Computed values

molybdenum zirconium tantalum telluride MoZrTaTe6, freestanding sheet
functional: PBEsol
calculated VBM–CBM gap: 0.0 eV

ScLaB2Te6 (#148)
functional: r2SCAN
D_calc: 4.982 g/cm³
⟨d_NN⟩: 2.350 Å
cell parameter a: 7.068 Å
unit-cell parameter c: 22.44 Å
first-shell ⟨d⟩ at the Te site: 2.164 Å

Sr3VIr2O9 (P63/mmc)
functional: PBE+U
net magnetic moment μ: 0.1 Bohr magnetons per atom

rutile VO2 (#136), (001) in-plane biaxial strain of +2%
functional: PBEsol
atomic volume: 10 Å^3/atom
experiment: unstrained VO2 (P42/mnm): volume 9.77 Å³/atom (diffraction)

tin oxide SnO2 (#155)
functional: PBE
atomic volume: 27 Å^3/atom
experiment: SnO2 (P42/mnm): volume 11.91 Å³/atom (diffraction)

Ru-Ni compound Ru11Ni (#187)
functional: GFN1-xTB (tight binding)
remark: without LO-TO splitting
highest phonon wavenumber at q = 0 (without LO–TO splitting): 219 cm⁻¹

GaAuSeTe (#123)
functional: MACE-MPA-0 (machine-learned potential)
atomic volume: 23 Å^3/atom

copper chloride CuCl (#216), cell parameters taken from CuBr
functional: HSE06
calculated E_g^dir: 2.206 eV
experiment: unstrained CuCl (zincblende, F-43m): band gap 3.42 eV (4 K, exciton absorption series)

fluorite-type CoSi2 (#225)
functional: PBEsol
average DOS within approximately ±0.2 eV of the Fermi level: 0.354 states/eV per atom
Fermi-surface average of v_F: 7.339 10⁵ m/s

c-BAs, pressurized to 4 GPa
functional: PBE
calculated E_g^dir: 3.299 eV
experiment: BAs (F-43m) at ambient pressure: smallest direct gap 4.12 eV (298 K, ellipsometry)

LaBrCl2 (#6)
functional: PBEsol
calculated E_g^dir: 3.656 eV

BN (F-43m), -2.4% uniaxial strain along [110]
functional: PBE
ε(0): 7
experiment: unstrained BN (F-43m): static permittivity 7.1 (300 K, infrared reflectivity)

indium telluride In2Te3, freestanding sheet
functional: PBEsol
cell parameter a: 4.171 Å
⟨d_NN⟩: 2.905 Å
out-of-plane distance between the outermost atoms: 7.000 Å
shortest bond length from Te to its first coordination sphere: 2.853 Å
longest center-to-vertex distance in the Te coordination polyhedron: 3.112 Å

cadmium sulfide CdS (#186), cell parameters taken from CdSe
functional: LDA
electron effective mass: 0.08 m0
experiment: unstrained CdS (P63mc): electron mass 0.2 m_e (at Γ)

ordered W0.5Mo0.5O3 (#99), uniaxially strained by +1.6% along [100]
functional: PBE
lowest zone-center optical phonon frequency (negative if imaginary): -383.6 cm⁻¹

cubic TiSrO3 (#221), pressurized to 4 GPa
functional: PBEsol
electron effective mass: 0.53 m0
experiment: TiSrO3 (Pm-3m): electron mass 1.5 mₑ (a cyclotron mass, at a low temperature, by quantum oscillations, on electron-doped single crystals)